Calculated properties

compound, space group, case, method, remark, result, observed
indium antimonide, -, "(110)-oriented film, around 9 Å in thickness", PBEsol, -, calculated smallest direct gap 0.800 eV, -
MgO2Zn, R-3m, "neutral H in an interstitial position, pure-element reservoirs, 28-atom supercell", PBEsol, -, formation energy 2.69 eV, -
cotunnite-type stannous chloride, Pnma, "substitutional Al on the Sn site, with 12.5% aluminum", rev-vdW-DF2, -, net spin moment of the cell 1 μB; largest spin moment on one atom 0.202 μB, -
alpha-PbO2-type germania(001) slab, Pbcn, film 9.7 angstroms in thickness, PBE0@PBE, -, calculated band gap 4.73 eV, "bulk GeO2 (rutile, P42/mnm): band gap 4.6 eV (single crystal, spectroscopic ellipsometry)"
AlInN3Y, P3m1, "substitutional C on the N site (next to 3 Al and 3 Y), 1 out of 12", PBE, -, substitution energy 3.44 eV, -
CdTe2Zn(11-20) slab, P3m1, film 4.5 angstroms in thickness, PBE, -, electron affinity 3.23 eV, -
tetradymite (Bi2Te2S), R-3m, "sheet, 2 layers", PBEsol, -, mean electron effective mass 0.08 m_e, -
BPTa2(11-20) slab, R-3m, film 6.7 angstroms in thickness, r²SCAN+rVV10, -, density of states within about 0.2 eV of the Fermi level 0.463 states/eV per atom, -
antimony sulfide, R-3m, "freestanding sheet, 3-layer stack", PBE+D3, -, electron affinity 5.23 eV, -
ScCuS2, P3m1, "(11-20) surface, 7.4 Å film", HSEsol, -, electron affinity 3.28 eV, -
KRbWCl6, F-43m, -, r2SCAN, doubtful: the cell and its end members may not have kept one structure, energy of mixing from Rb2WCl6 and K2WCl6 in the Fm-3m structure 1.039 meV/atom, -
AsNi2Sb(11-20) slab, P-6m2, film 7.5 angstroms in thickness, r2SCAN, doubtful: it includes the strain energy of another functional's geometry, surface energy 0.99 J/m2, -
zinc-blende cadmium sulphide(110) slab, -, film 12.6 angstroms in thickness, PBE+D3(BJ), -, calculated band gap 1.46 eV, "bulk CdS (cubic, F-43m): band gap 2.5 eV (direct)"
BiNi3Sn3(010) slab, Cm, film 8.2 angstroms in thickness, PBEsol, -, work function 4.49 eV, -
S2Se2Te3Zn7, P1, "neutral Se monovacancy (site 2 of 2), 28-atom host supercell", PBEsol, -, mean outward shift of the defect site's first shell of neighbours -0.081 Å; largest shift of a host atom 0.822 Å, -
Al2As3In, C222, -, r²SCAN+D3(BJ), -, calculated widest gap near the Fermi level 1.744 eV; calculated gap between filled and empty levels 1.744 eV, -
SnSi3Ge4, R3m, "Al substituting for Si (site 1 of 3), 1 in 12", PBE, -, density of states within about 0.4 eV of the Fermi level 0.092 states/eV per atom, -
Ga3Al2AsSb4, Cm, -, PBE0@PBE, -, calculated band gap 1.85 eV, -
TaWTi6C8, P2/m, -, rev-vdW-DF2, -, calculated band gap 0.00 eV, -
AlGaIn2N4, Pm, -, GW (G0W0@PBE), -, calculated band gap 1.86 eV, -
ScSbGe2Se5, P3m1, -, rVV10, doubtful, mean electron effective mass 0.55 m_e, -
MgNSe3, R-3, "O substituting for N, 25% O", vdW-DF-cx, -, density of states within about 0.4 eV of the Fermi level 0.208 states/eV per atom, -
NaLiGe2Si2N6, Cm, -, LDA, -, mean electron effective mass 0.39 m_e, -
hcp palladium, P63/mmc, -, optB86b-vdW, doubtful, mean Fermi velocity 2.435 10⁵ m/s, -
Al3CuNi2, P4mm, -, LDA, -, density of states within about 0.4 eV of the Fermi level 0.321 states/eV per atom, -
InAlP2, P-4m2, "neutral P vacancy (next to 4 In), under -1% of biaxial strain in the (001) plane, 32-atom cell, from the pure elements", MACE-MPA-0 (machine-learned potential), -, formation energy 1.58 eV, -
MgZnCl4, C2/m, "sheet, 1 layer", PBEsol+D3(BJ), -, ionization energy 8.06 eV, -
zinc germanium nitride(10-10) slab, R-3m, film 5.2 angstroms in thickness, PBE, -, surface energy 1.04 J/m2, -
Pb4SnS4Se, I4mm, "(100) surface, 8.5 Å film", r²SCAN+rVV10, doubtful: it includes the strain energy of another functional's geometry, surface energy 0.40 J/m2, -
BAs, P3m1, "sheet, 2 layers", GLLB-SC, doubtful, hole mass (harmonic mean over directions) 0.337 m_e, -
Mg2Zn(001) slab, C2/c, film 12.5 angstroms in thickness, PBE, -, mean distance to the nearest neighbour 2.927 Å; distance between the film's outermost nuclei 10.19 Å; shortest distance between two atoms 2.912 Å, -
CGeSi2, P3m1, -, PET-OMAD-S (machine-learned potential), -, volume 15.0 Å³/atom, -